DFT-PBEsol gives Ti4N4SO (Cm) (+1.12% shear strain between [001] and [010]) (remark: doubtful) a directionally averaged hole effective mass (harmonic mean) of 3.275 m0. In the lab, HfO2 (amorphous) shows a band gap of 5.7 eV (electron energy loss spectroscopy). HSE06@PBE gives anatase hafnium oxide a theoretical bandgap of 6.19 eV. DFT-r2SCAN gives AlGaHfMoO8 (Cm) a lattice parameter a of 12.47 Å, a lattice parameter b of 3.804 Å, a unit cell dimension c of 6.493 Å, a mass per unit volume of 5.644 g/cm3, a ⟨d_NN⟩ of 1.848 Å and a lattice angle β of the conventional cell of 107.5 degrees. PET-OMat-S (machine-learned potential) gives ZrWN2 (P-6) (-1% biaxial strain in the (0001) plane) a total energy per atom referenced to zero strain of 4.252 meV per atom and an average in-plane stress (σ_xx + σ_yy)/2 (tensile > 0) of -5.815 GPa. rigid-ion Morse (force field) gives ordered Mg1.5Zn0.5SnO4 (R-3m) a min. optical phonon freq. at Γ (imag. as negative) of 137.4 cm⁻¹. DFT-PBE gives HfZr2NbO8 (Pmm2) (+0.8% uniaxial strain along [001]) a d_max from Hf to its first coordination shell of 2.066 Å and a mean strain normal to the load axis of -0.080 %. In the lab, AlN (F-43m) shows a band gap of 5.4 eV (zincblende, indirect). DFT-PBEsol predicts that aluminum nitride (F-43m) has a theoretical bandgap of 3.18 eV. DFT-r2SCAN predicts that YCoGa5 (P4/mmm) has a DOS within ~0.2 eV of E_F of 0.269 states/eV per atom. Experimentally, Nb2O5 (phase not stated) has a band gap of 3.4 eV (approximate). GLLB-SC gives niobium pentoxide (Cmmm) a theoretical bandgap of 3.61 eV. DFT-PBE gives Ga2AlNSb2 (I-4m2) (+2% biaxial strain in the (110) plane, other dimensions held) a ⟨d_NN⟩ of 2.428 Å, a distance from antimony to the closest atom in its first coordination shell of 2.647 Å and a d_max from Sb to its first coordination shell of 2.693 Å. As measured, PtPb4 (P4/nbm) has a volume of 26.55 Å³/atom (diffraction). PET-OMat-S (machine-learned potential) gives PtPb4 (Ccce) a volume of 29.0 A^3/atom. GFN1-xTB (tight binding) predicts that W4SSe7 (Pm) (+1% biaxial strain in the (001) plane) (remark: doubtful) has a CBM effective mass of 0.65 m0.